Computed values

Task: estimate the PBE0 result for ScCoF6 [R-3].
Answer: calculated minimum direct band gap 4.93 eV and crystal density 3.04 g/cc

Q: What does HSE06+D3 give for Pt2ZrS6 [P-31m]?
A: The V/N is 20 A^3/atom.

Q: What does r²SCAN give for Ra2PdTeO6 [C2/m]?
A: The formation energy per atom is -1.8 eV per atom.

Q: What does GGA-PBE give for Ni3Zn [Pm-3m]?
A: The maximum magnetic moment on an individual atom is 0.45 μB, the μ_0M is 0.32 T, the Fermi-level spin polarization magnitude is 49 % and the energy by which FM order is favored over the best competing order is 21 meV per magnetic atom.

Q: What does GGA-PBEsol give for Li2Si2O5 [Ccc2]?
A: The formation energy per atom is -2.7 eV per atom.
When it is measured, the formation enthalpy is -602.5 kcal/mol (298 K, crystalline, from the elements).

Task: estimate the r2SCAN+rVV10 result for α-Al2ZnS4.
Answer: crystal density 3.30 g/cc, E_hull (compound itself excluded from the hull) -39 meV/atom and E_coh per atom 4.29 eV per atom
As measured, it has a density of 3.306 g/cm³ (spinel, calculated from lattice parameter).

Task: estimate the r²SCAN result for Mn2CuTe4 [Fd-3m].
Answer: maximum magnetic moment on an individual atom 3.94 μB, μ_0M 0.46 T, Fermi-level spin polarization magnitude 75 % and energy by which FM order is favored over the best competing order 65 meV per magnetic atom

Task: estimate the r²SCAN result for HfZrFe4 [F-43m].
Answer: formation energy per atom -0.2 eV per atom

Q: What does r²SCAN give for NaNi2FeO6 [P1]?
A: The crystal density is 4.13 g/cc, the E_hull (compound itself excluded from the hull) is 40 meV/atom and the E_coh per atom is 4.49 eV per atom.

Task: estimate the r2SCAN+rVV10 result for Ta5Ni2Se12 [C2/m].
Answer: crystal density 7.73 g/cc, E_hull (compound itself excluded from the hull) 15 meV/atom, E_coh per atom 5.25 eV per atom and DOS at E_F 0.26 per eV per atom

Task: estimate the r²SCAN result for ZrPa3S4 [R-3m].
Answer: formation energy per atom -1.7 eV per atom

Q: What does r²SCAN give for B1 SrO?
A: The V/N is 17 A^3/atom.
Experimentally, SrO (Fm-3m) has a volume of 17.19 Å³/atom (298 K, diffraction).

Task: estimate the r²SCAN result for CrMoB4 [R-3m] (ISPIN = 1).
Answer: crystal density 6.13 g/cc, E_coh per atom 5.98 eV per atom and DOS at E_F 0.396 per eV per atom

Task: estimate the r²SCAN result for IrNiSr2O6 [P4/m].
Answer: V/N 12 A^3/atom

Q: What does r2SCAN+rVV10 give for CI4 [I-42m]?
A: The V/N is 37 A^3/atom.

Task: estimate the r2SCAN+U result for NiMn2TeO6 [P21/c].
Answer: crystal density 6.03 g/cc and E_hull (compound itself excluded from the hull) 26 meV/atom